Calculated properties

CdMoF6 (R-3) by BEEF-vdW -> net spin moment 0.25 μB per atom
V2Fe (Cmcm), at the lattice parameters of Ti2Fe by OFR2 (remark: doubtful) -> net spin moment 0.12 μB per atom
Mn2CoGa (F-43m), +2.4% equibiaxial strain in (111) by DFT-r2SCAN -> net spin moment 2.00 μB per atom; vs expt.: unstrained Mn2CoGa (F-43m): saturation moment per atom 0.495 μB (polycrystal, 5 K, SQUID)
LiReCl6 (C2/m) by r2SCAN+rVV10 -> net spin moment 0.25 μB per atom